{"formula": "antifluorite Mg2Sn", "case": "at 2 GPa", "xc": "MACE-MPA-0 (machine-learned potential)", "remark": "without LO-TO splitting", "highest zone-center phonon frequency [cm-1]": 214, "expt.": "Mg2Sn (antifluorite, Fm-3m) at ambient pressure: highest zone-centre phonon 221 cm⁻¹ (ceramic, 300 K, Raman spectroscopy)"}
{"formula": "PbTiS3", "sg": "P4mm", "xc": "PBEsol", "remark": "without LO-TO splitting", "highest zone-center phonon frequency [cm-1]": 463}
{"formula": "hcp Cd", "sg": "P63/mmc", "case": "+3% shear strain between [0001] and [11-20]", "xc": "PET-OMat-S (machine-learned potential)", "remark": "without LO-TO splitting", "highest zone-center phonon frequency [cm-1]": 99}
{"formula": "Al2NP", "sg": "R3m", "xc": "LDA", "remark": "without LO-TO splitting", "highest zone-center phonon frequency [cm-1]": 654}
{"formula": "AlB2-type B2Ti", "sg": "P6/mmm", "case": "+2.4% uniaxial strain along [1-100]", "xc": "PBEsol", "remark": "without LO-TO splitting", "highest zone-center phonon frequency [cm-1]": 878}
{"formula": "half-Heusler CoSbZr", "sg": "F-43m", "xc": "PBEsol", "remark": "without LO-TO splitting", "highest zone-center phonon frequency [cm-1]": 238}
{"formula": "Ag2Cl6Pt", "sg": "Fm-3m", "xc": "PET-OMat-S (machine-learned potential)", "remark": "without LO-TO splitting", "highest zone-center phonon frequency [cm-1]": 353}
{"formula": "vacancy-ordered double perovskite Cl6Cs2Sn", "case": "-1% biaxial strain in the (001) plane", "xc": "PBEsol", "remark": "without LO-TO splitting", "highest zone-center phonon frequency [cm-1]": 295, "expt.": "unstrained Cl6Cs2Sn (vacancy-ordered double perovskite, Fm-3m): highest zone-centre phonon 308 cm⁻¹ (powder, Raman spectroscopy)"}
{"formula": "rock-salt NZr", "case": "-2.25% biaxial strain in the (001) plane", "xc": "PET-OMat-S (machine-learned potential)", "remark": "without LO-TO splitting", "highest zone-center phonon frequency [cm-1]": 519}
{"formula": "GePt2SiTi2", "sg": "P-4m2", "xc": "PET-OMAD-S (machine-learned potential)", "remark": "without LO-TO splitting", "highest zone-center phonon frequency [cm-1]": 342}
{"formula": "Ca2N2Zn", "sg": "I4/mmm", "case": "at 4 GPa", "xc": "PET-OMAD-S (machine-learned potential)", "remark": "without LO-TO splitting", "highest zone-center phonon frequency [cm-1]": 687}
{"formula": "Cd2ZnSe3", "sg": "I-4m2", "xc": "PBEsol", "remark": "without LO-TO splitting", "highest zone-center phonon frequency [cm-1]": 205}